First-principles data

Sn2SeS3, sheet, +0.75% biaxial strain in its plane / r2SCAN meta-GGA / calculated smallest direct gap 1.571 eV
PbMgSSe [R3m], (11-20)-plane biaxial strain: -2.4% / r²SCAN+SOC / calculated smallest direct gap 1.237 eV
PbGeHf2O6 [P4/mmm] / r2SCAN meta-GGA / calculated smallest direct gap 2.286 eV
magnesium tin oxide MgSn2O3 [P4mm] / HSE06@PBE / calculated smallest direct gap 2.280 eV
GeSi2N4 [R3m], uniaxial ε_[0001] = +3%, ε⊥ = 0 / HSE03 / calculated smallest direct gap 3.329 eV
chalcopyrite In0.5Ga0.5P, under biaxial strain of +3% in the (001) plane, other dimensions fixed / HSE06@PBE / calculated smallest direct gap 1.389 eV; vs lab value: unstrained In0.5Ga0.5P (alloy, F-43m): band gap = 1.92 eV (298 K, totally disordered alloy, near 1:1 Ga:In)
InCuC2O6 [R-3], under 3 GPa / HSE06 hybrid DFT / calculated smallest direct gap 2.126 eV
TiGeSiO6 [P2], -3% biaxial strain in the (001) plane / HSE06 hybrid DFT / calculated smallest direct gap 6.175 eV
β-Li3PO4, under 3 GPa / DFT (PBEsol) / calculated smallest direct gap 6.287 eV; vs lab value: Li3PO4 (γ, Pnma) at ambient pressure: band gap = 8.0 eV (single crystal)
barium mercury zinc oxide Ba2HgZnO4 [P2], (100)-plane biaxial strain: +4.5% / HSE06@PBE / calculated smallest direct gap 2.818 eV
Zn4S2SeTe [Pmm2] / TPSS / calculated smallest direct gap 1.316 eV
PdSeS [P21/c], (010)-plane biaxial strain: -2.4% / revPBE / calculated smallest direct gap 0.804 eV; vs lab value: unstrained PdSeS (alloy, Pbca): band gap = 0.65 eV
ordered CdSe0.5Te0.5 [P3m1], (0001)-plane biaxial strain: +3% / GW (G0W0@PBE) / calculated smallest direct gap 0.694 eV
Na5SrCaP3 [I-4m2] / DFT (PBEsol) / calculated smallest direct gap 0.767 eV
In2Si2O7 [C2/m] / DFT (PBE) / calculated smallest direct gap 2.691 eV
rubidium platinum palladium fluoride Rb4PtPdF12 [R-3m] / PBE0@PBE / calculated smallest direct gap 4.559 eV